Computed values

[r2SCAN meta-GGA] SrCa2LiN (P4/mmm): density ρ = 2.343 g/cm^3, mean NN distance = 2.736 angstrom, a-axis lattice constant = 4.972 angstrom, unit cell dimension c = 5.410 angstrom, ⟨d⟩ from the Li site to its 12 NNs = 3.621 angstrom
[r2SCAN meta-GGA] Zr6Nb (R-3): density ρ = 6.793 g/cm^3, mean NN distance = 2.892 angstrom, a-axis lattice constant = 13.19 angstrom, unit cell dimension c = 3.118 angstrom, ⟨d⟩ from the Zr site to its 8 NNs = 3.107 angstrom
[r2SCAN meta-GGA] half-Heusler LiInGe (F-43m): density ρ = 5.119 g/cm^3, mean NN distance = 2.736 angstrom, a-axis lattice constant = 6.318 angstrom, ⟨d⟩ from the In site to its 4 NNs = 2.736 angstrom [experiment: a = 6.304 Å (MgAgAs type)]
[r2SCAN meta-GGA] InHCl2 (R-3m): density ρ = 2.383 g/cm^3, mean NN distance = 1.973 angstrom, a-axis lattice constant = 5.010 angstrom, unit cell dimension c = 17.96 angstrom, ⟨d⟩ from the In site to its 6 NNs = 3.231 angstrom
[r2SCAN meta-GGA] TaVRu2 (P4/mmm): density ρ = 12.34 g/cm^3, mean NN distance = 2.671 angstrom, a-axis lattice constant = 4.240 angstrom, unit cell dimension c = 3.250 angstrom, ⟨d⟩ from the Ta site to its 8 NNs = 2.671 angstrom
[GGA-PBEsol] GeSnSeTe (R-3m): density ρ = 6.355 g/cm^3, mean NN distance = 2.917 angstrom, a-axis lattice constant = 4.187 angstrom, unit cell dimension c = 41.09 angstrom, ⟨d⟩ from the Ge site to its 6 NNs = 2.898 angstrom
[r2SCAN meta-GGA] ZrPd3 (I4/mmm): density ρ = 10.58 g/cm^3, mean NN distance = 2.826 angstrom, a-axis lattice constant = 3.996 angstrom, unit cell dimension c = 8.072 angstrom, ⟨d⟩ from the Zr site to its 12 NNs = 2.835 angstrom
[r2SCAN meta-GGA] ScAlB4 (P6/mmm), 2/2 superlattice: density ρ = 3.471 g/cm^3, mean NN distance = 1.985 angstrom, a-axis lattice constant = 3.061 angstrom, unit cell dimension c = 13.59 angstrom, average nearest-neighbor distance around Sc (CN = 12) = 2.513 angstrom, average nearest-neighbor distance around Al (CN = 12) = 2.391 angstrom
[HSE06 hybrid DFT] K2AlF5 (P4/mmm): density ρ = 2.501 g/cm^3, mean NN distance = 2.059 angstrom, a-axis lattice constant = 5.987 angstrom, unit cell dimension c = 3.707 angstrom, ⟨d⟩ from the K site to its 10 NNs = 2.865 angstrom [experiment: a = 5.97, c = 3.7 Å (Cs2MnF5 structure type, tetragonal, powder); K2AlF5 (K2AlF5-2, orthorhombic Pbcn): density = 2.959 g/cm³ (single crystal, 293 K, X-ray density, single-crystal X-ray diffraction)]
[r2SCAN meta-GGA] KCa2InBr6 (R3): density ρ = 3.389 g/cm^3, mean NN distance = 2.962 angstrom, a-axis lattice constant = 7.876 angstrom, unit cell dimension c = 19.52 angstrom, ⟨d⟩ from the Ca site to its 6 NNs = 2.888 angstrom
[r2SCAN meta-GGA] TiCuAg (I4mm): density ρ = 8.061 g/cm^3, mean NN distance = 2.665 angstrom, a-axis lattice constant = 3.243 angstrom, unit cell dimension c = 8.588 angstrom, ⟨d⟩ from the Cu site to its 9 NNs = 2.695 angstrom
[GGA-PBEsol] CaSb2S3O (Cm): density ρ = 3.906 g/cm^3, mean NN distance = 2.356 angstrom, a-axis lattice constant = 11.88 angstrom, unit-cell parameter b = 3.830 angstrom, unit cell dimension c = 8.543 angstrom, cell angle beta (conventional cell) = 120.0 deg
[HSE06 hybrid DFT] Fr2K2OBrCl (I4mm): density ρ = 4.246 g/cm^3, mean NN distance = 2.937 angstrom, a-axis lattice constant = 5.299 angstrom, unit cell dimension c = 18.26 angstrom, average nearest-neighbor distance around Br (CN = 9) = 3.703 angstrom, average nearest-neighbor distance around Cl (CN = 9) = 3.667 angstrom
[r2SCAN meta-GGA] Au3GaBi2 (I4/mmm): density ρ = 12.55 g/cm^3, mean NN distance = 2.715 angstrom, a-axis lattice constant = 4.108 angstrom, unit cell dimension c = 16.92 angstrom, ⟨d⟩ from the Ga site to its 6 NNs = 2.789 angstrom
[r2SCAN meta-GGA] Nb3AlC (Pm-3m): density ρ = 6.686 g/cm^3, mean NN distance = 2.322 angstrom, a-axis lattice constant = 4.289 angstrom, ⟨d⟩ from the Nb site to its 2 NNs = 2.145 angstrom
[r2SCAN meta-GGA] Hf4InGaO2 (P-6m2): density ρ = 12.13 g/cm^3, mean NN distance = 2.477 angstrom, a-axis lattice constant = 3.095 angstrom, unit cell dimension c = 15.36 angstrom, ⟨d⟩ from the O site to its 6 NNs = 2.319 angstrom
[r2SCAN meta-GGA] RbRaF6 (Pm-3), -2% uniaxial strain along [001]: density ρ = 5.075 g/cm^3, mean NN distance = 2.261 angstrom, shortest bond length from Ra to its first coordination sphere = 2.764 angstrom, largest Ra–ligand distance in the first coordination shell = 2.802 angstrom, average Poisson strain = 0.686 %
[GGA-PBEsol] LaPtC2 (Amm2): density ρ = 9.815 g/cm^3, mean NN distance = 1.925 angstrom, a-axis lattice constant = 3.944 angstrom, unit-cell parameter b = 4.704 angstrom, unit cell dimension c = 6.529 angstrom, ⟨d⟩ from the Pt site to its 4 NNs = 2.106 angstrom
[r2SCAN meta-GGA] HfSi2GeSe8 (Cmm2): density ρ = 5.628 g/cm^3, mean NN distance = 2.464 angstrom, a-axis lattice constant = 8.514 angstrom, unit-cell parameter b = 8.612 angstrom, unit cell dimension c = 7.557 angstrom, mean radius of the first coordination shell around the selenium site = 2.599 angstrom
[r2SCAN meta-GGA] BeSnGe2P4 (I-4): density ρ = 3.979 g/cm^3, mean NN distance = 2.276 angstrom, a-axis lattice constant = 5.672 angstrom, ⟨d⟩ from the Sn site to its 4 NNs = 2.570 angstrom
[r2SCAN meta-GGA] TiVAlN (P-6m2): density ρ = 4.736 g/cm^3, mean NN distance = 2.213 angstrom, a-axis lattice constant = 2.908 angstrom, unit cell dimension c = 13.39 angstrom, ⟨d⟩ from the V site to its 3 NNs = 2.017 angstrom
[r2SCAN meta-GGA] LiMoOsAl (F-43m), -2.4% (001) biaxial strain: density ρ = 9.853 g/cm^3, mean NN distance = 2.599 angstrom, shortest bond length from Li to its first coordination sphere = 2.599 angstrom, largest Li–ligand distance in the first coordination shell = 2.599 angstrom, perpendicular strain ε_⊥ along the (001) normal = 2.866 %
[r2SCAN meta-GGA] LaAu4Pd (F-43m): density ρ = 14.31 g/cm^3, mean NN distance = 2.914 angstrom, a-axis lattice constant = 7.828 angstrom, ⟨d⟩ from the Au site to its 6 NNs = 2.767 angstrom
[r2SCAN meta-GGA] NbTiSiGe3 (C2): density ρ = 6.872 g/cm^3, mean NN distance = 2.602 angstrom, a-axis lattice constant = 4.961 angstrom, unit-cell parameter b = 8.605 angstrom, unit cell dimension c = 5.031 angstrom, cell angle beta (conventional cell) = 119.5 deg